First-principles data

ordered Sn₀.₇₅Ge₀.₂₅O₂ in #65, uniaxially strained by +2% along [010], zero transverse strain; PET-OMAD-S (machine-learned potential); strain energy 5.384 meV/atom; tension-positive uniaxial stress 7.277 GPa
BaZnNF in P4/nmm; revPBE; calculated band gap Eg 1.6 eV
Pb8S3Se5 in Pm; PBEsol; calculated band gap Eg 0.2 eV
ordered TiPtGe₀.₅Si₀.₅ in #160; MACE-MPA-0 (machine-learned potential); ΔHf -0.9 eV per atom
BiGaSe₂Te in #156, under an applied pressure of 1 GPa; r2SCAN+D3(BJ); volume 26 Å^3/atom
Nb2WMo2 in R-3m, -2% biaxial strain in the (0001) plane; r2SCAN; average DOS within approximately ±0.2 eV of the Fermi level 0.497 states/eV per atom; average in-plane stress (tensile positive) -5.907 GPa
1T-PtSe2 in P-3m1, -1.2% uniaxial strain along [1-100]; vdW-DF-cx; calculated band gap Eg 0.0 eV; vs observed: PtSe2 (1T, P-3m1): band gap = 0.62 eV (film, bilayer, scanning tunneling spectroscopy)
YGa₃ in #221, lattice parameters set to YAl₃ values; PBE; average DOS within approximately ±0.2 eV of the Fermi level 0.406 states/eV per atom; average vF 7.624 10⁵ m/s; Hill shear modulus 39.68 GPa; VRH-averaged elastic modulus E 100.3 GPa; single-crystal elastic constant C11 122.7 GPa; single-crystal elastic constant C12 45.22 GPa
ordered BaZr₀.₅Ti₀.₅O₃ in #225, uniaxial strain ε = -0.5% along [111]; CHGNet 0.3.0 (machine-learned potential); volume 14 Å^3/atom
orthorhombic GeTe; rev-vdW-DF2; volume 27 Å^3/atom; vs observed: GeTe (Fm-3m): volume = 27.27 Å³/atom (diffraction)
TaAl in #65; r2SCAN (remark: doubtful); lattice parameter along the a axis 3.791 Å; unit-cell edge length b 4.164 Å
ordered GaP₀.₄As₀.₆ in #160; TPSS (remark: doubtful: it includes the strain energy of another functional's geometry); ΔHf -0.4 eV per atom
K₄AgAuP₂ in #12, C2/m-ordered, unlike-pair fraction 100%; PBEsol; calculated band gap Eg 1.0 eV
shandite Co₃InSnS₂, -1.5% biaxial strain parallel to (112̄0); PBE; strain perpendicular to the (112̄0) plane 0.933 %
TiMn₅Sn₂ in #38, +1.5% biaxial strain parallel to (100); PBE (remark: doubtful); lattice parameter along the a axis 4.344 Å; unit-cell edge length b 5.811 Å; unit-cell parameter c 9.460 Å; mass per unit volume 7.787 g/cm^3; mean nearest-neighbour distance 2.555 Å; min. Ti–1NN distance 2.488 Å
ZrTi₂SnTe₈ in #12, uniaxial strain ε = -2.25% along [010]; PBE+D3(BJ); average DOS within approximately ±0.4 eV of the Fermi level 0.517 states/eV per atom; strain energy 1.887 meV/atom; tension-positive uniaxial stress -0.986 GPa
Bi₂Sb₂As₃Br₃ in #8, uniaxial strain ε = -3.6% along [010]; PBE+D3(BJ); lattice parameter along the a axis 15.47 Å; unit-cell edge length b 3.907 Å; unit-cell parameter c 9.263 Å; mass per unit volume 6.680 g/cm^3; mean nearest-neighbour distance 2.746 Å; min. Bi–1NN distance 2.770 Å
cubic TiO₂ in #225; MACE-MPA-0 (machine-learned potential); volume 9 Å^3/atom; vs observed: TiO2 (P42/mnm): volume = 10.39 Å³/atom (diffraction)
K2AuInI6 in P4/mmm; LDA (remark: doubtful: it includes the strain energy of another functional's geometry); ΔHf -1.0 eV per atom
BaPbHf₂O₆ in #123, sheared by +5.4% between the [100] and [001] axes; GLLB-SC; calculated direct gap Eg,dir 6.079 eV
NiAs-type TiS; PBEsol; average DOS within approximately ±0.2 eV of the Fermi level 0.566 states/eV per atom; average vF 2.792 10⁵ m/s
InB₂P₂As in #119; PBEsol; ΔHf 0.0 eV per atom
NiCO3 in R-3c; LDA+U; direction-averaged hole mass mh (harmonic mean) 2.551 m₀; largest on-site spin moment 1.698 μB; vs observed: ordered moment = 1.9 μB (for Ni, at 4.5 K, by neutron diffraction, on a powder)
Ti₂PtNiSi₄ in #6, +0.5% biaxial strain parallel to (010); PBE; longest Si bond length in the first coordination shell 2.934 Å; strain perpendicular to the (010) plane -0.850 %